1. pre-perovskite O3PbTi (space group I4/m), [001] axis strained uniaxially by -2%: PET-MAD-S 1.6 (machine-learned potential) mean atomic volume 14.6 Å^3/atom; vs experimental value: unstrained O3PbTi (I4/m): volume = 14.65 Å³/atom (293 K, diffraction)
2. orthorhombic GeNbSiZr (space group Pmm2), at 3 GPa: LDA mean atomic volume 16.5 Å^3/atom
3. monoclinic Mg3S4Se2Zn3 (space group Cm): SevenNet-l3i5 (machine-learned potential) mean atomic volume 19.8 Å^3/atom
4. orthorhombic O6Pb2SnZr (space group Pmm2): GGA-PBEsol mean atomic volume 14.1 Å^3/atom
5. monoclinic ordered In0.5Ga0.5As (space group Cm): GGA-PBEsol mean atomic volume 25.3 Å^3/atom
6. Ir3Al (space group Pm-3m): rev-vdW-DF2 mean atomic volume 14.2 Å^3/atom
7. tetragonal FeMnPd6 (space group P4/mmm): GGA-PBEsol mean atomic volume 14.1 Å^3/atom
8. tetragonal O6Pb2SnTi (space group P4mm), -2% (001) biaxial strain: GGA-PBEsol mean atomic volume 13.2 Å^3/atom
9. tetragonal CoFeNi2 (space group P4mm), [001] axis strained uniaxially by -2%: MACE-MPA-0 (machine-learned potential) mean atomic volume 11.2 Å^3/atom
10. TiMoGe2Si2 (space group C2): GGA-PBEsol mean atomic volume 14.4 Å^3/atom
11. rhombohedral ordered AlP0.5As0.5 (space group R3m), -2.4% (11-20) biaxial strain: r²SCAN mean atomic volume 21.0 Å^3/atom
12. triclinic As3H2NaO9 (space group P-1), -0.5% (001) biaxial strain: SevenNet-l3i5+D3(BJ) (machine-learned potential) mean atomic volume 11.7 Å^3/atom; vs experimental value: unstrained As3H2NaO9 (P-1): volume = 11.56 Å³/atom (diffraction)
13. Ga-III (space group I4/mmm): r²SCAN mean atomic volume 17.8 Å^3/atom; vs experimental value: Ga (Cmcm): volume = 18.63 Å³/atom (220 K, diffraction)
14. trigonal Al3N4Y (space group P3m1): PET-OMat-S (machine-learned potential) mean atomic volume 12.4 Å^3/atom
15. orthorhombic ordered Mg0.5Zn0.5O (space group Pmc21): rigid-ion Morse (force field) mean atomic volume 11.8 Å^3/atom
16. MoB (space group I41/amd), -1.6% biaxial strain in the (001) plane: LDA mean atomic volume 9.8 Å^3/atom; vs experimental value: unstrained MoB (I41/amd): volume = 10.23 Å³/atom (diffraction)
17. cubic ordered InAs0.25P0.75 (space group P-43m): SevenNet-0 (machine-learned potential) mean atomic volume 27.0 Å^3/atom
18. tetragonal Cr2HfMo4Nb (space group P4/mmm), [001] axis strained uniaxially by +1%: PET-OMat-S (machine-learned potential) mean atomic volume 15.6 Å^3/atom
19. MnPt2CoB2 (space group Cm): GGA-PBEsol mean atomic volume 10.6 Å^3/atom
20. Sc2AlN3 (space group C2/m): GGA-PBE mean atomic volume 10.6 Å^3/atom
21. hexagonal AgAl2Cu (space group P-6m2): EAM (force field) (remark: doubtful: it relaxed to a cell whose proportions differ from the given one's by over 8%) mean atomic volume 15.6 Å^3/atom
22. tetragonal In3PSb2 (space group I4/mmm), [100] axis strained uniaxially by +1.6%: SevenNet-0 (machine-learned potential) mean atomic volume 26.7 Å^3/atom
23. tetragonal ordered Ge0.5Si0.5O2 (space group I-4), +0.75% (001) biaxial strain: r²SCAN mean atomic volume 15.5 Å^3/atom
24. hexagonal AuO2Pb (space group P63/mmc), [0001] axis strained uniaxially by +0.8%: GGA-PBE mean atomic volume 19.0 Å^3/atom
25. orthorhombic AlAs (space group Cmcm): PET-OMAD-S (machine-learned potential) mean atomic volume 17.9 Å^3/atom; vs experimental value: AlAs (F-43m): volume = 22.67 Å³/atom (diffraction)
26. MgAl3B8 (space group Pmmm), +1.2% biaxial strain in the (001) plane: PET-MAD-S 1.6 (machine-learned potential) mean atomic volume 8.7 Å^3/atom
27. tetragonal C3Ta2W (space group I4/mmm): PET-OMat-S (machine-learned potential) mean atomic volume 11.0 Å^3/atom
28. hexagonal BiPd2Sb (space group P-6m2): SevenNet-0 (machine-learned potential) mean atomic volume 22.3 Å^3/atom
29. SiSn (space group F-43m): GFN1-xTB (tight binding) mean atomic volume 27.5 Å^3/atom
30. monoclinic Cd2MgSe4Sn (space group C2/m), at 12 GPa: GGA-PBEsol mean atomic volume 20.2 Å^3/atom
31. orthorhombic Al2O6SrZr (space group Imm2), +1.6% (001) biaxial strain: GGA-PBE mean atomic volume 10.9 Å^3/atom
32. delafossite AlCuO2 (space group R-3m): GGA-PBE mean atomic volume 10.3 Å^3/atom; vs experimental value: volume = 10.04 Å³/atom (diffraction)